ordered CdSe0.5Te0.5 (P-4m2) was studied in GGA-PBE, where its volume equals 33 Å3/atom.

Within GGA-PBE, C2HfSi (P3m1) is found to have a direction-averaged hole mass m_h (harmonic mean) of 0.845 m_e, a G_VRH of 48.29 GPa, a polycrystalline Young's modulus (Hill) of 131.9 GPa, an elastic stiffness c11 of 283.9 GPa and an elastic stiffness c12 of 92.90 GPa.

Mg4ZnO5 (I4/m) was studied in GGA-PBE, where its unit-cell parameter a equals 6.748 Å, its lattice constant c equals 4.262 Å, its crystal density equals 4.152 g/cm³ and its mean NN distance equals 2.114 Å.

Within GGA-PBE, Ti2Si3C5 (R3m) (+1.5% biaxial strain in the (0001) plane) is found to have a volume of 12 Å3/atom.

Within MACE-MPA-0 (machine-learned potential), Mg4SeTe3 (P-4m2) is found to have a softest optical mode frequency at q = 0 (negative if unstable) of 43.75 1/cm.

Bi3Li2NaS6 (C2/m) (+3% biaxial strain parallel to (010)) was studied in PBE+D4 (remark: doubtful), where its direction-averaged hole mass m_h (harmonic mean) equals 0.594 m_e.

Within GGA-PBE, HfSi4TaTi2 (Pmmm) is found to have a volume of 16 Å3/atom.

Within LDA (VWN), AuIr2Mn (Pmm2) (using the MnCo2Au cell parameters) is found to have a density of states N(E) averaged over approximately E_F ± 0.2 eV of 1.057 states/eV per atom, a mean carrier speed at the Fermi energy of 1.952 10⁵ m/s, a spin polarisation of the electronic states near the Fermi level of 1.97 % and a largest atomic spin magnetic moment of 2.798 μB.

ordered Si0.5Ge0.5 (Pmma) was studied in HSE, where its calculated energy gap equals 0.9 eV. Experimentally, Si0.5Ge0.5 (alloy, amorphous) has an optical gap of 1.45 eV (film, hydrogenated a-Si,Ge:H, about 50 at.% Ge, glow discharge, Tauc plot).

Within GGA-PBEsol, O6SnSrTi2 (Amm2) is found to have a direction-averaged hole mass m_h (harmonic mean) of 1.570 m_e.

cubic CaO3Ru (Pm-3m) (using the SrRuO3 cell parameters) was studied in GGA-PBE, where its density of states N(E) averaged over approximately E_F ± 0.2 eV equals 0.368 states/eV per atom, its spin polarisation of the electronic states near the Fermi level equals -18.19 % and its largest atomic spin magnetic moment equals 1.155 μB.

ordered Li0.5Na0.5O (P4/mmm) was studied in GGA-PBEsol, where its density of states N(E) averaged over approximately E_F ± 0.2 eV equals 2.012 states/eV per atom and its mean carrier speed at the Fermi energy equals 1.191 10⁵ m/s.

SnMgO2 (Imma) (+1% biaxial strain in the (001) plane) was studied in rev-vdW-DF2, where its distance from O to its farthest first-shell neighbor equals 2.240 Å and its strain component in the direction normal to (001) equals -1.352 %.

Within PBE0@PBE, Hf3ZrS6Se2 (Cm) is found to have a calculated energy gap of 1.9 eV.

Within r²SCAN, B1 HfN (remark: without LO-TO splitting) is found to have a highest optical phonon frequency at Γ of 499 1/cm.

Within PET-OMat-S (machine-learned potential), Cd4MgS4Se (R3m) is found to have a softest optical mode frequency at q = 0 (negative if unstable) of 29.38 1/cm.

CuO4Se (Cmcm) (ε_[100] = +1.5%, uniaxial) was studied in PBEsol+U, where its largest atomic spin magnetic moment equals 0.738 μB. In the lab, unstrained CuO4Se (Pnma) shows an ordered moment of 0.9 μB (for Cu, 7.2 K).

AlLiO2 (P63/mmc) was studied in GGA-PBE, where its formation energy per atom equals -2.5 eV atom⁻¹. Experiment gives AlLiO2 (phase not stated) a formation enthalpy of -1188.7 kJ/mol, or -3.0799 eV/atom (298 K).

AgGaSSe (P-6m2) was studied in r2SCAN+D3(BJ), where its density of states N(E) averaged over approximately E_F ± 0.2 eV equals 0.396 states/eV per atom.

Within GGA-PBEsol, MgHgZnTe3 (Imm2) (+2% uniaxial strain along [010], other dimensions held) is found to have a conduction-band effective mass of 0.07 m_e.

As2GaIn2P (I-4m2) was studied in LDA, where its volume equals 25 Å3/atom.

Within GGA-PBEsol, Si4TaTi2V (Pmmm) (remark: without LO-TO splitting) is found to have a highest optical phonon frequency at Γ of 414 1/cm.

Within HSE, a sheet of ordered Mg0.5Hg0.5Cl2 is found to have a calculated direct gap E_g,dir of 3.709 eV.

Within GGA-PBEsol, MgMo2Nb (P2/m) (remark: without LO-TO splitting) is found to have a highest optical phonon frequency at Γ of 352 1/cm.

2H-AgGaO2 (P63/mmc) (-3.6% biaxial strain in the (0001) plane, other dimensions held) was studied in PBE+D3, where its calculated energy gap equals 0.7 eV. In the lab, unstrained AgGaO2 (α, delafossite, R-3m) shows a band gap of 2.38 eV.

Within PBE0, beta-InSe (P63/mmc) is found to have a calculated direct gap E_g,dir of 1.782 eV. As measured, it has a band gap of 1.34 eV (single crystal, 17 K, optical absorption edge).

Within PET-OMat-S (machine-learned potential), B20 OsSi is found to have a volume of 14 Å3/atom. In the lab, OsSi (P213) shows a volume of 13.22 Å³/atom (diffraction).

Within LDA, Au6CoSi (P4/mmm) is found to have a magnetization M of 0.0 μB/atom.

CoNi2Si6 (Immm) (-0.8% biaxial strain parallel to (001)) was studied in GFN1-xTB (tight binding), where its ΔE vs. the undeformed cell equals 0.683 meV atom⁻¹ and its half-trace of the in-plane stress tensor (compression negative) equals -1.219 GPa.

Cs2I9Pb3Rb (P-3m1) was studied in PET-OMAD-S (machine-learned potential), where its volume equals 49 Å3/atom.

cinnabar-type HgSe (P3221) (+0.5% biaxial strain parallel to (0001)) was studied in PBE+D3(BJ), where its ΔE vs. the undeformed cell equals 0.139 meV atom⁻¹ and its half-trace of the in-plane stress tensor (compression negative) equals 0.197 GPa.

cubic perovskite BaCrO3 (Pm-3m) was studied in PET-OMat-S (machine-learned potential) (remark: not the ground state), where its bulk modulus B equals 139 GPa.